GePb$_7$C$_7$Sn [P3m1]
functional: DFT (PBEsol)
atomic volume: 19 Å³ per atom

TiSi$_3$O$_8$ [Cmmm], ε$_{biax}$ = -0.8% in the (100) plane
functional: DFT (PBEsol)
cell length a: 6.048 Å
length of lattice vector b: 6.072 Å
c-axis length: 5.475 Å
theoretical density: 4.296 g/cm^3
average nearest-neighbor distance: 1.786 Å
shortest bond length from Ti to its first coordination sphere: 1.902 Å

cubic ZnS
functional: DFT (PBE)
K$_0$: 70 GPa
measured: bulk modulus = 76.37 GPa (zincblende)

vanadium oxide (VO$_2$) [P$\bar{3}$m1]
functional: PBE+D3(BJ)
atomic volume: 11 Å³ per atom
measured: VO2 (P21/c): volume = 9.84 Å³/atom (diffraction)

wurtzite GaAs [P63mc], +1.5% uniaxial strain along [0001]
functional: MACE-MPA-0+D3(BJ) (machine-learned potential)
remark: without LO-TO splitting
highest-frequency Γ mode without LO–TO splitting: 254 cm-1
measured: GaAs (P63mc): highest zone-centre phonon = 267 cm⁻¹ (nanostructure, Raman scattering at room temperature)

lithium bismuth bromide (LiBiBr$_4$), two-dimensional (2D) nanosheet
functional: DFT-LDA
calculated smallest direct gap: 2.677 eV

Ag$_2$ClBr [P4/mmm]
functional: DFT (PBE)
atomic volume: 24 Å³ per atom

molybdenum tantalum sulfide (Mo$_3$TaS$_8$) [P$\bar{6}$m2], same cell size and shape as Mo$_3$VS$_8$
functional: PBE+D3(BJ)
remark: doubtful
average DOS within approximately ±0.4 eV of the Fermi level: 0.174 states/eV per atom

Cs$_2$Sn$_4$Cl$_5$Br$_5$ [Cm], uniaxial [100] strain of +1.2%
functional: PET-OMAD-S (machine-learned potential)
E(ε) − E(0): 0.561 meV per atom
uniaxial stress σ (positive in tension): 0.315 GPa

MgZnO2 [R-3m]
functional: r2SCAN+D4
calculated bandgap energy: 3.4 eV
measured: MgZnO2 (alloy, P63mc): band gap = 4.5 eV (film)

CoPt3Ni2 [C2/m], +0.75% biaxial strain in the (001) plane
functional: SevenNet-l3i5 (machine-learned potential)
E(ε) − E(0): 1.027 meV per atom
average in-plane stress (σ$_{xx}$ + σ$_{yy}$)/2 (tensile > 0): 1.605 GPa

hafnium niobium titanium oxide (HfNb$_2$TiO$_8$) [Cmm2], ε$_{biax}$ = +1.5% in the (010) plane
functional: LAK
magnetic moment per atom: 0.2 Bohr magnetons per atom

cobalt nickel titanium oxide (CoNiTi$_2$O$_6$) [R3]
functional: rigid-ion Morse (force field)
lowest zone-center optical phonon frequency (negative if imaginary): 153.2 cm-1

beta-NiAl, ε$_{biax}$ = -2% in the (110) plane
functional: DFT (PBEsol)
average DOS within approximately ±0.2 eV of the Fermi level: 0.403 states/eV per atom
average electron speed at the Fermi level: 7.139 10⁵ m/s
E(ε) − E(0): 11.76 meV per atom
average in-plane stress (σ$_{xx}$ + σ$_{yy}$)/2 (tensile > 0): -8.223 GPa

zinc-blende BeO
functional: r2SCAN+D4
atomic volume: 7 Å³ per atom
measured: BeO (P63mc): volume = 6.90 Å³/atom (diffraction)

Y$_2$SnSiO$_7$ [Cm]
functional: DFT (PBE)
effective mass of electrons: 0.53 m_e

alpha-MnSO$_4$, FM spin arrangement
functional: PBE+U
magnetic moment per atom: 0.8 Bohr magnetons per atom

RuPt2NiGe4 [Pm], -4.5% uniaxial strain along [010]
functional: DFT (PBEsol)
average DOS within approximately ±0.2 eV of the Fermi level: 0.448 states/eV per atom
E(ε) − E(0): 4.152 meV per atom
uniaxial stress σ (positive in tension): -1.414 GPa

Si$_5$C$_3$Ge$_2$ [R3m], 2.5 GPa
functional: DFT (PBEsol)
cell length a: 3.026 Å
c-axis length: 50.13 Å
theoretical density: 4.032 g/cm^3
average nearest-neighbor distance: 2.071 Å

Bh CoPt
functional: DFT (PBE)
average DOS within approximately ±0.2 eV of the Fermi level: 0.963 states/eV per atom
average electron speed at the Fermi level: 3.784 10⁵ m/s
electron spin polarization in an energy window around E$_F$: -62.85 %
maximum spin magnetic moment on a single atom: 1.938 μ_B
measured: CoPt (P4/mmm): ordered moment = 1.7 μB (powder, for Co, neutron diffraction)

Ge5Si [P3m1], +2.25% biaxial strain in the (11-20) plane
functional: DFT (PBE)
E(ε) − E(0): 10.26 meV per atom
average in-plane stress (σ$_{xx}$ + σ$_{yy}$)/2 (tensile > 0): 3.073 GPa

GaAlAsSb [R3m], ε$_{biax}$ = +1% in the (0001) plane
functional: DFT (PBE)
lowest zone-center optical phonon frequency (negative if imaginary): 52.68 cm-1

tin copper oxide (SnCuO$_2$) [P4mm]
functional: vdW-DF-C09
remark: doubtful: it relaxed to a cell whose proportions differ from the given one's by over 8%
average DOS within approximately ±0.2 eV of the Fermi level: 0.460 states/eV per atom
average electron speed at the Fermi level: 3.347 10⁵ m/s

SnSSe, two-dimensional (2D) nanosheet
functional: DFT (PBE)
remark: without LO-TO splitting
highest-frequency Γ mode without LO–TO splitting: 315 cm-1